With LAK, we obtain for VZrTiN3 (P3m1) a calculated electronic band gap of 0.00 eV. With HSE06@PBE, we obtain for Sr2SnS4 (Ama2) (-2% uniaxial strain along [100]) a calculated electronic band gap of 3.54 eV. Measurements on SnSe2 (P-3m1) find a band gap of 1.0 eV (n-type). With HSE06@PBE, we obtain for 1T-stannic selenide (P-3m1) (+1.5% [1-100]/[11-20] shear strain) a calculated electronic band gap of 0.85 eV. With hybrid DFT (HSE06), we obtain for SnWO5 (Pm) (+1.6% biaxial strain in the (001) plane) a calculated electronic band gap of 1.71 eV. Calculations on CaY2CrO6 (R-3) (-1% biaxial strain in the (0001) plane) with BLYP yield a calculated electronic band gap of 0.00 eV. With DFT-PBE, we obtain for Pb2ScBiO6 (P4/mmm) (at 6 GPa) (remark: doubtful: the gap is so narrow that the bands may be crossed or inverted) a calculated electronic band gap of 0.13 eV. Calculations on ordered Cd0.75Zn0.25Te (P3m1) with DFT-PBEsol yield a calculated electronic band gap of 0.69 eV. Calculations on In4Ga3AlN8 (P-4) ((001) in-plane biaxial strain of +1%) with DFT-PBEsol yield a calculated electronic band gap of 0.57 eV. With DFT-PBEsol, we obtain for MgCdZnSe3 (P3m1) (at the lattice parameters of MgCdZnS3) a calculated electronic band gap of 0.00 eV. With HSE03, we obtain for ZrHf3O8 (Cmmm) a calculated electronic band gap of 5.30 eV. With HSE06@PBE, we obtain for GaAl2AsSb2 (Cm) a calculated electronic band gap of 1.39 eV. Calculations on ThPd (Pnma) ((001) in-plane biaxial strain of +1%) with DFT (r2SCAN) yield a calculated electronic band gap of 0.00 eV. With hybrid DFT (HSE06), we obtain for Cd2BiCl (R3m) a calculated electronic band gap of 0.00 eV. Calculations on ScIn2GaN4 (Cm) (-1.5% biaxial strain in the (001) plane, other dimensions held) with hybrid DFT (HSE06) yield a calculated electronic band gap of 2.20 eV. Calculations on copper indium oxide (P-6m2) with DFT-PBEsol yield a calculated electronic band gap of 0.00 eV. Measurements on In0.5Ga0.5N (alloy, wurtzite, P63mc) find a band gap of 1.75 eV (film, 295 K, optical absorption). Calculations on ordered In0.5Ga0.5N (P3m1) with hybrid DFT (HSE06) yield a calculated electronic band gap of 1.09 eV.